crystal; space group; system; method; remark; cell volume per atom [Å³/atom]; observed
C7H16F3NO3S; P-1, No. 2; at 1 GPa; r²SCAN+D3(BJ); -; 8.7; C7H16F3NO3S (P-1) at ambient pressure: volume 10.01 Å³/atom (173 K, diffraction)
Cu2Ga4In; C2/m, No. 12; (100) in-plane biaxial strain of -1.5%; r²SCAN; -; 16.9; -
CoFe; C2/m, No. 12; (001) in-plane biaxial strain of +1.5%; EAM (force field); doubtful: this method may have relaxed the cell to another structure than the given one; 11.1; unstrained CoFe (Pm-3m): volume 11.66 Å³/atom (diffraction)
Zr4FeAl2O; P-3m1; -; GAM; -; 17.2; -
Ba3CdIn3Sr3Zn2; Imm2, No. 44; -; r²SCAN+D3(BJ); -; 34.0; -
CaF6InV; P312, No. 149; -1% axial strain in the [0001] direction; HSE; -; 18.3; -
Cs3F2H4K3; C2, No. 5; -; r²SCAN+D3(BJ)-ATM+SOC; -; 25.3; -
AuFeY2; P4/mmm, No. 123; -; SevenNet-0 (machine-learned potential); -; 21.9; -
Co2CuVZr2; P1, No. 1; -; PET-OMat-S (machine-learned potential); -; 14.7; -
U2Zr; P6/mmm; -; HSE; -; 20.5; -
CrGe4TaTi4; P3m1, No. 156; -; r²SCAN; -; 18.7; -
AlFe2Sc2; Immm, No. 71; -; HSE; doubtful; 18.1; -
AlGaMn2; P4/mmm, No. 123; -; r²SCAN; -; 13.4; -
AlCu2Ga4InLa2; Pmm2, No. 25; -; GGA-PBEsol; -; 19.4; -
BFeNi2; Pnma, No. 62; -; GGA-PBEsol; -; 9.3; -
BCrO4; I-4, No. 82; -; r²SCAN-L; -; 12.3; -
beta-O3Sb2; -; -2.25% axial strain in the [001] direction; PET-MAD-S 1.6 (machine-learned potential); -; 16.4; unstrained O3Sb2 (Pccn): volume 16.50 Å³/atom (diffraction)
Cs2O; Pnma, No. 62; -; r²SCAN; -; 31.0; Cs2O (R-3m): volume 33.10 Å³/atom (diffraction)
Mn3Co3Al5Ge; Cmm2; -; MACE-MPA-0 (machine-learned potential); -; 12.3; -
Ge2O6SrZn; R-3, No. 148; -; r²SCAN+D3(BJ)-ATM; -; 13.2; -
Co2La2Mg; Cmmm, No. 65; +1.2% axial strain in the [001] direction; SevenNet-l3i5 (machine-learned potential); doubtful: it relaxed to a cell whose proportions differ from the given one's by over 8%; 23.7; -
Bi2PZr3; Cmcm, No. 63; -; GGA-PBEsol; -; 22.0; -
PtTe3Y4; Cmmm, No. 65; -; GGA-PBEsol; -; 27.4; -
O'3-NaNiO2; C2/m, No. 12; (001) in-plane biaxial strain of -1.5%; GGA-PBEsol; -; 9.6; unstrained NaNiO2 (C2/m): volume 9.98 Å³/atom (diffraction)